First-principles data

Ba3NaMg4 in P4/mmm, tetragonal by HSE06 (remark: doubtful: it includes the strain energy of another functional's geometry) => formation energy -0.01 eV per atom
MgNiPI in Pmm2, orthorhombic by LDA (remark: doubtful: it includes the strain energy of another functional's geometry) => formation energy -0.32 eV per atom
YAg in Cmcm by optB88-vdW => formation energy -0.33 eV per atom [observed: YAg (Pm-3m): formation enthalpy -0.278 eV/atom]
Mn2FeGa3 in P4/mmm by PBEsol => formation energy -0.14 eV per atom
Ti6CrMn5 in Cmmm, orthorhombic by r²SCAN (remark: doubtful) => formation energy -0.11 eV per atom
Sn3S5Te in P3m1 by rev-vdW-DF2 => formation energy -0.41 eV per atom
Mn8C in Fm-3m, cubic by MACE-MPA-0 (machine-learned potential) => formation energy -0.05 eV per atom
MgGa2 in I4/mmm, tetragonal by WC => formation energy -0.09 eV per atom [observed: MgGa2 (phase not stated): formation enthalpy -34.2 kJ/mol (referred to solid Mg and solid Ga)]
ZnSn2Se3 in I4/mmm, tetragonal by LDA => formation energy -0.37 eV per atom
Si13C in I-4m2, tetragonal by r²SCAN => formation energy 0.13 eV per atom
In2AlGaS4 in P1 by PBEsol => formation energy -0.67 eV per atom
Ca2LiPt4Ge3 in P-4m2, tetragonal by MACE-MPA-0 (machine-learned potential) => formation energy -0.82 eV per atom
La4Zn3 in R-3, rhombohedral by optB88-vdW => formation energy -0.22 eV per atom
Sc2GeN in P63/mmc by MACE-MPA-0 (machine-learned potential) => formation energy -1.32 eV per atom
Cu6SnWSe8 in F-43m, cubic by PBEsol => formation energy -0.28 eV per atom
InC4Se2F2 in P-1, triclinic by vdW-DF-C09 (remark: doubtful: it includes the strain energy of another functional's geometry) => formation energy -0.17 eV per atom
Ta7NbC4 in Pm, monoclinic by vdW-DF2 (remark: doubtful: it includes the strain energy of another functional's geometry) => formation energy -0.55 eV per atom
Hf5C4O in R-3m, rhombohedral by r2SCAN+D3(BJ) => formation energy -1.49 eV per atom
Ca3Al3Sn2NbO14 in P321, trigonal by HSE06 (remark: doubtful: it includes the strain energy of another functional's geometry) => formation energy -2.67 eV per atom
Ir4Pt6Ni2CuAu3 in P1 by MACE-MPA-0 (machine-learned potential) => formation energy 0.07 eV per atom
CaMnF6 in P312 by PBEsol => formation energy -2.93 eV per atom
Mg6TeSe5 in C2/m, monoclinic by HSE06 (remark: doubtful: it includes the strain energy of another functional's geometry) => formation energy -1.31 eV per atom
Ni5Co2SiGe3 in P3m1 by r²SCAN => formation energy -0.18 eV per atom
WTiTe4 in Cmm2 by MACE-MPA-0 (machine-learned potential) (remark: doubtful: it includes the strain energy of another functional's geometry) => formation energy -0.35 eV per atom
B7P2AsSb4 in R3m, rhombohedral by MS1 (remark: doubtful: it includes the strain energy of another functional's geometry) => formation energy 0.17 eV per atom
GaAl7N2As6 in Pm, monoclinic by LDA (remark: doubtful: it includes the strain energy of another functional's geometry) => formation energy -0.54 eV per atom
BaCaHgP2 in P1, triclinic, ordering with P1 symmetry, 50% of pairs unlike by r²SCAN => formation energy -0.93 eV per atom
RbMnCl3 in Pm-3m, cubic by MS1 => formation energy -1.69 eV per atom [observed: RbMnCl3 (hexagonal, hexagonal BaTiO3 type, P63/mmc): formation enthalpy -224.7 kcal/mol, or -1.949 eV/atom (298 K, solution calorimetry)]
LuMg2La in Fm-3m by HSE06 (remark: doubtful: it includes the strain energy of another functional's geometry) => formation energy -0.14 eV per atom
Hf7SiC2N2 in Pmm2, orthorhombic by BEEF-vdW => formation energy -0.67 eV per atom
W2Mo2STe7 in P3m1, trigonal by HSE06 (remark: doubtful: it includes the strain energy of another functional's geometry) => formation energy -0.29 eV per atom
Ni2Ag2Cu3Al3 in Cm by LDA (remark: doubtful: it includes the strain energy of another functional's geometry) => formation energy -0.10 eV per atom